* Pb2TeS [Ima2]: optB88-vdW (remark: doubtful: it includes the strain energy of another functional's geometry) formation energy per atom -0.4 eV/atom
* BaSr2Ru3O9 [P4/mmm], +1% biaxial strain in the (100) plane, other dimensions held: MACE-MPA-0 (machine-learned potential) E$_{strained}$ − E$_{unstrained}$ 2.814 meV/atom, mean in-plane stress (negative in compression) 3.409 GPa
* Cs$_4$BiTaF$_{12}$ [No. 164]: PET-MAD-S 1.6+D3(BJ) (machine-learned potential) V/N 21 A^3/atom
* B2 AgCd: r2SCAN+D3(BJ) V/N 18 A^3/atom; vs measured: volume 18.46 Å³/atom (diffraction)
* SiGe [No. 156], at 4 GPa: MACE-MPA-0 (machine-learned potential) V/N 21 A^3/atom
* delafossite AuAlO$_2$ [No. 166], started as C2/m: PBEsol energy relative to the R$\bar{3}$m phase 0.00 meV/atom
* PbFCl [F-43m]: HSE06@PBE calculated direct gap E$_g$,dir 5.113 eV; vs measured: PbFCl (P4/nmm): band gap 5.2 eV (single crystal, reflection spectroscopy)
* ZrSiC$_2$ [No. 160]: PBEsol lattice parameter along the a axis 3.285 Å, c-axis length 16.88 Å, theoretical density 4.528 g/cm3, mean nearest-neighbour distance 1.970 Å
* Cu3In2AlO6 [C2/m]: AM05 formation energy per atom -1.3 eV/atom
* Mg$_2$GeSnO$_6$ [No. 9]: PBE V/N 13 A^3/atom
* Ru$_2$RhNi [No. 156]: PBE c-axis resistivity–mean free path product 6.099 10⁻¹⁶ Ω m²
* lanthanum scandium oxide (LaScO$_3$) [No. 156]: MACE-MPA-0 (machine-learned potential) V/N 14 A^3/atom; vs measured: LaScO3 (Pnma): volume 13.31 Å³/atom (diffraction)